When GaAlP2 in Pmn21 is calculated with PBEsol, the shear modulus (VRH average) is 47.86 GPa, the Young's modulus (Voigt–Reuss–Hill average) is 121.0 GPa, the Voigt-Reuss-Hill Poisson ratio ν<sub>VRH</sub> is 0.264, the H<sub>V</sub> (empirical estimate) is 7.227 GPa and the isotropic aggregate V<sub>P</sub> is 6.785 km/s. When hexagonal VMo<sub>2</sub>CrN<sub>4</sub> in P-6m2 is calculated with MACE-MPA-0 (machine-learned potential), the shear modulus (VRH average) is 183.3 GPa, the Young's modulus (Voigt–Reuss–Hill average) is 474.1 GPa, the c<sub>11</sub> is 623.7 GPa, the c<sub>12</sub> is 270.8 GPa, the c<sub>13</sub> is 229.6 GPa and the c<sub>33</sub> is 728.0 GPa. We ran r2SCAN on tetragonal La<sub>2</sub>O<sub>3</sub> in P-4m2 and found that its shear modulus (VRH average) is 37.99 GPa, its Young's modulus (Voigt–Reuss–Hill average) is 100.6 GPa, its c<sub>11</sub> is 165.3 GPa, its c<sub>12</sub> is 75.58 GPa and its c<sub>13</sub> is 54.42 GPa. We ran r2SCAN on In3AsSb2 in Imm2 and found that its shear modulus (VRH average) is 24.01 GPa, its Young's modulus (Voigt–Reuss–Hill average) is 62.14 GPa, its Voigt-Reuss-Hill Poisson ratio ν<sub>VRH</sub> is 0.294, its H<sub>V</sub> (empirical estimate) is 3.626 GPa, its isotropic aggregate V<sub>P</sub> is 3.840 km/s and its S-wave velocity of the polycrystalline material is 2.075 km/s. When hexagonal MgCu<sub>2</sub>TiO<sub>4</sub> in P-6m2 is calculated with rigid-ion Morse (force field), the shear modulus (VRH average) is 51.22 GPa, the Young's modulus (Voigt–Reuss–Hill average) is 138.2 GPa, the c<sub>11</sub> is 207.7 GPa, the c<sub>12</sub> is 156.9 GPa, the c<sub>13</sub> is 96.17 GPa and the c<sub>33</sub> is 264.3 GPa. When PdNi3Si8 in Cmmm is calculated with PET-OMat-S (machine-learned potential), the shear modulus (VRH average) is 22.76 GPa and the Young's modulus (Voigt–Reuss–Hill average) is 64.69 GPa. When cubic LaAg in Pm-3m is calculated with PET-OMat-S (machine-learned potential), the shear modulus (VRH average) is 19.05 GPa, the Young's modulus (Voigt–Reuss–Hill average) is 50.47 GPa, the c<sub>11</sub> is 74.16 GPa, the c<sub>12</sub> is 34.91 GPa, the c<sub>44</sub> is 18.68 GPa and the Voigt-Reuss-Hill Poisson ratio ν<sub>VRH</sub> is 0.325. In the lab, it shows a C11 of 60.3 GPa (270 K, elastic constant measurement), a C12 of 43.2 GPa (270 K, elastic constant measurement) and a C44 of 20.9 GPa (270 K, elastic constant measurement). We ran PET-OMat-S (machine-learned potential) on Pt3Fe3Co2 in P-4m2 and found that its shear modulus (VRH average) is 71.74 GPa, its Young's modulus (Voigt–Reuss–Hill average) is 183.3 GPa, its c<sub>11</sub> is 198.9 GPa, its c<sub>12</sub> is 130.4 GPa, its c<sub>13</sub> is 95.90 GPa and its c<sub>33</sub> is 199.3 GPa.